| compound | symmetry | system | functional | remark | result | observed |
|---|---|---|---|---|---|---|
| PbRu2SnO6 | P4/mmm | at 2 GPa | DFT-LDA | - | volume change -0.889 % | - |
| IrAuAg2 | Pmm2 | - | DFT (PBE) | - | near-Fermi-level density of states (DOS, window half-width ≈ 0.2 eV) 0.741 states/eV per atom | - |
| MnGaS2I | P2/m | same cell size and shape as MnGaSe2I | DFT (PBEsol) | - | calculated bandgap energy 0.00 eV | - |
| B3PAsSb | P3m1 | - | PET-OMat-S (machine-learned potential) | - | volume per atom 14.7 Å³/atom | - |
| Sc2InGaO6 | R3 | - | WC | - | calculated smallest valence-to-conduction band gap at the same k-point 3.171 eV | - |
| HfTiGe2O8 | Pm | +2.4% uniaxial deformation along [010] | MACE-MPA-0 (machine-learned potential) | doubtful | volume per atom 17.5 Å³/atom | - |
| rocksalt vanadium monohydride | Fm-3m | - | DFT (PBE) | - | formation energy per atom -0.15 eV/atom | - |
| ordered Sn0.25Ge0.5Si0.25 | Cm | -1.5% uniaxial deformation along [100] | DFT (PBE) | - | volume per atom 25.6 Å³/atom | - |
| α-cesium tin tribromide | - | -1% uniaxial deformation along [110] | DFT (PBE) | - | electron band mass 0.14 m₀ | - |
| CaIrO3 | Cmcm | -1% biaxial strain in the (001) plane | RPBE | - | magnetic moment per atom 0.10 μ_B/atom | unstrained CaIrO3 (Cmcm): saturation moment per atom 0.008 μB (polycrystal, 5 K, SQUID magnetometry) |
| ordered Ni2Ge0.5Sn0.5 | P-6m2 | at 7.5 GPa | DFT-LDA | - | near-Fermi-level density of states (DOS, window half-width ≈ 0.2 eV) 0.583 states/eV per atom | - |
| PtNiGeSi | Pm | -1% (010) biaxial strain | PET-OMat-S (machine-learned potential) | - | E_strain 1.595 meV per atom; average in-plane stress (tensile positive) -1.732 GPa | - |
| thortveitite-type cadmium pyrovanadate | - | -1.2% (001) biaxial strain | DFT (PBEsol) | - | electron band mass 1.51 m₀ | - |
| double perovskite Rb2AgSbCl6 | - | - | r2SCAN+D3(BJ) | - | electron band mass 0.36 m₀ | - |
| CdI2-type MgI2 | P-3m1 | +2.25% shear strain between [1-100] and [11-20] | PBE+D3(BJ) | - | average nearest-neighbour interatomic distance 2.895 Å; smallest first-neighbour distance of iodine 2.895 Å; distance from iodine to the furthest atom in its first coordination sphere 2.927 Å | - |
| MnHgSSe | R3m | - | PET-OMat-S (machine-learned potential) | not the ground state | formation energy per atom -0.30 eV/atom | - |
| Ba2ZrPbO6 | P4/mmm | - | DFT (PBE) | - | formation energy per atom -2.49 eV/atom | - |
| InY2AlN4 | P3m1 | -1% (0001) biaxial strain | DFT (PBEsol) | - | electron band mass 0.18 m₀ | - |
| Ti5CoSb2 | I4/mcm | -1.5% (100) biaxial strain | DFT (PBE) | - | volume per atom 17.1 Å³/atom | - |
| Mo3ReS4Se4 | P3m1 | - | vdW-DF2 | - | near-Fermi-level density of states (DOS, window half-width ≈ 0.4 eV) 0.239 states/eV per atom; spin polarization near the Fermi level 13.61 %; largest atomic spin magnetic moment 0.340 μB | - |
| CoNi3O4 | P2/m | +0.75% uniaxial deformation along [100] | DFT (PBEsol) | - | volume per atom 8.8 Å³/atom | - |
| YAl3O6 | C2/m | - | DFT (PBE) | - | average Y-site bond length (4 nearest neighbors) 2.232 Å | - |
| titanium monosilicide | Fm-3m | - | MACE-MPA-0 (machine-learned potential) | - | volume per atom 16.1 Å³/atom | - |
| Sn3SiO8 | P2/m | - | DFT (PBE) | - | volume per atom 11.4 Å³/atom | - |